First-principles data

| crystal | space group | system | method | remark | result | experiment |
|---|---|---|---|---|---|---|
| CoPt2 | I41/amd | no spin | PBEsol | - | volume 13.4 Å³ per atom | - |
| VNi2 | I4/mmm | - | PET-OMat-S (machine-learned potential) | - | elastic constant C11 224.3 GPa; elastic constant C12 225.0 GPa; elastic constant C13 130.4 GPa; elastic constant C33 339.3 GPa; elastic constant C44 91.34 GPa | - |
| IrPtNi2Al4 | I4mm | - | HSE06 | - | density of states within about 0.2 eV of the Fermi level 0.295 states/eV per atom | - |
| triclinic CoMnFe10 | P-1, No. 2 | - | HISS | doubtful: the result may owe much to the strain of another method's geometry | density of states within about 0.4 eV of the Fermi level 0.287 states/eV per atom; spin polarisation near the Fermi level -31.64 % | - |
| orthorhombic Cu3Y3CdMg2 | Amm2, No. 38 | -0.75% biaxial strain in the (001) plane | PBEsol | - | volume 20.2 Å³ per atom | - |
| tetragonal Ir2PuSi2 | P4/nmm, No. 129 | - | HSE06 | not the ground state | density of states within about 0.2 eV of the Fermi level 0.434 states/eV per atom; spin polarisation near the Fermi level 7.80 %; largest spin moment on one atom 4.796 μB | - |
| cubic Cu5Ti | F-43m, No. 216 | - | HSE06 | - | volume 12.9 Å³ per atom | - |
| Hf2FeIr3 | Cmmm | - | PET-OMat-S (machine-learned potential) | - | shear modulus (Hill average) 70.01 GPa; Young's modulus (Hill average) 186.6 GPa; Poisson's ratio (Hill average) 0.333; longitudinal speed of sound in a polycrystal 4.033 km/s; transverse speed of sound in a polycrystal 2.020 km/s; elastic Debye temperature 267.9 K | - |
| orthorhombic HfAl2PbO6 | Amm2, No. 38 | - | PBEsol | - | bulk modulus 157 GPa | - |
| Ba5Bi2OTe | P4/mmm | - | HSE06 | - | bulk modulus 33 GPa | - |
| PdBr2 | Pa-3 | - | PBEsol | - | volume 21.7 Å³ per atom | PdBr2 (C2/c): volume 27.39 Å³/atom (diffraction) |
| orthorhombic FeV15 | Cmmm, No. 65 | - | PET-OMat-S (machine-learned potential) | - | lowest optical phonon at the zone centre (negative if imaginary) 96.63 cm⁻¹ | - |
| rhombohedral CuAlF6 | R-3, No. 148 | - | SevenNet-l3i5 (machine-learned potential) | - | elastic constant C44 57.67 GPa; Poisson's ratio (Hill average) 0.101; longitudinal speed of sound in a polycrystal 5.056 km/s; transverse speed of sound in a polycrystal 3.369 km/s; elastic Debye temperature 485.9 K | - |
| tetragonal Au5Ir4 | I4/mmm, No. 139 | - | PBEsol | - | density of states within about 0.2 eV of the Fermi level 0.789 states/eV per atom | - |
| Y3CoZn2 | P4/mmm | - | MS-B86bl | - | volume 21.9 Å³ per atom | - |
| orthorhombic ZnHg3S4 | Amm2, No. 38 | - | LDA | - | volume 23.1 Å³ per atom | - |
| Ru3Co3Pt2Ni2 | P4mm | - | PBEsol | - | magnetic moment 0.35 μB per atom | - |
| K2AlGaSe4 | P1 | - | HSE06 | - | energy relative to the C2 order with 100% unlike pairs -0.490 meV/atom | - |
| cubic RhFeReGe | F-43m, No. 216 | - | WC | - | calculated band gap 0.00 eV | - |
| Nb3CoFe2 | P4/mmm | - | PBEsol | - | density of states within about 0.2 eV of the Fermi level 0.976 states/eV per atom; spin polarisation near the Fermi level 50.26 %; largest spin moment on one atom 1.194 μB | - |
| ScZrBi | P4/nmm | - | PET-OMat-S (machine-learned potential) | without LO-TO splitting | highest zone-center phonon 204 cm⁻¹ | - |
| MgPb3Sn2S6 | P3m1 | - | r2SCAN | - | volume 24.4 Å³ per atom | - |
| monoclinic VCsSe2 | C2/c, No. 15 | spins ferromagnetic | r2SCAN | - | magnetic moment 0.28 μB per atom | - |
| cubic GaCuPtSc | F-43m, No. 216 | - | HSE12s | - | density of states within about 0.2 eV of the Fermi level 0.382 states/eV per atom; mean Fermi velocity 6.994 10⁵ m/s | - |